| Formula | Symmetry | Case | Method | Remark | Result | experiment |
|---|---|---|---|---|---|---|
| KVSe2 | C2/c | - | MACE-MPA-0 (machine-learned potential) | doubtful: it relaxed to a cell whose proportions differ from the given one's by over 8% | GH 6.80 GPa; Young's modulus E in the Hill approximation 17.75 GPa | - |
| zinc-blende iron mononitride | No. 216 | - | r2SCAN meta-GGA | - | volume 9.3 Å³/atom | volume = 9.99 Å³/atom (diffraction) |
| Al8 C3 N4 | No. 166 | pressurized to 10 GPa | r2SCAN+D4 | - | average DOS within approximately ±0.4 eV of the Fermi level 0.090 states/eV per atom | - |
| CsCl-type ruthenium aluminide | - | keeping the RuGa lattice | DFT (PBE) | - | elastic tensor component C44 115.3 GPa; ν_VRH 0.272; vL (polycrystal) 6.406 km/s; transverse wave speed cT in a polycrystalline solid 3.583 km/s; Debye temperature (elastic) 494.0 K | unstrained RuAl (Pm-3m): Poisson's ratio = 0.28 (polycrystal, experimental column of Table 8) |
| La2InAl2Sb (lanthanum indium aluminum antimonide) | No. 44 | biaxial ε∥ = -1%, (001) plane | DFT (PBE) | - | E_strain 1.755 meV atom⁻¹; ⟨σ∥⟩ (tension positive) -0.986 GPa | - |
| Na-Hg compound Na3Hg | No. 225 | pressurized to 3 GPa | DFT-LDA | - | volume 21.5 Å³/atom | - |
| BaSrHf2O6 | Amm2 | - | DFT (PBEsol) | doubtful | directionally averaged hole effective mass (harmonic mean) 1.262 m_e | - |
| Co-Ni-Cu compound Co3NiCu | No. 160 | uniaxial strain ε = +1.6% along [0001] | DFT (PBE) | - | magnetic moment per atom 1.10 μ_B/atom | - |
| ordered Nb0.5Ta0.5W | No. 10 | biaxial ε∥ = -0.8%, (001) plane | r2SCAN meta-GGA | - | first-shell W bond distance (max.) 2.832 Å; lattice strain perpendicular to the (001) planes 1.126 % | - |
| Nb1 S3 Se1 Sn1 | No. 156 | - | PBE+D3(BJ) | - | mass per unit volume 5.108 g cm⁻³; mean distance to the closest neighbouring atom 2.543 Å; lattice constant a 3.533 Å; lattice constant c 11.63 Å; mean distance d_avg of the 6 nearest atoms from the Nb site 2.560 Å | - |
| rhodium | - | - | DFT (PBE) | - | incompressibility 252 GPa | bulk modulus = 271.96 GPa |
| ordered W0.25Mo0.75S1.25Se0.75 | No. 6 | - | GW (G0W0 from PBE) | - | computed minimum vertical band gap 1.597 eV | - |
| Ti-Ag compound Ti2Ag | No. 139 | pressurized to 1.5 GPa | DFT (PBEsol) | - | lattice constant a 2.885 Å; lattice constant c 11.81 Å; mass per unit volume 6.877 g cm⁻³; mean distance to the closest neighbouring atom 2.798 Å | Ti2Ag (MoSi2 type (C11b), I4/mmm) at ambient pressure: a = 2.96, c = 11.85 Å (converted to the accepted unit cell) |
| Ta-Mo-Co compound Ta2MoCo9 | No. 166 | uniaxial strain ε = +1.6% along [0001] | r2SCAN meta-GGA | - | average DOS within approximately ±0.4 eV of the Fermi level 0.843 states/eV per atom | - |
| LiC (lithium carbide) | No. 71 | uniaxial strain ε = -1.5% along [001] | PBE+D3(BJ) | - | E_strain 0.711 meV atom⁻¹; uniaxial normal stress (compression negative) -1.308 GPa | - |
| Sr2ZrRuO6 (strontium zirconium ruthenium oxide) | No. 123 | - | DFT (PBE) | - | magnetic moment per atom 0.20 μ_B/atom | - |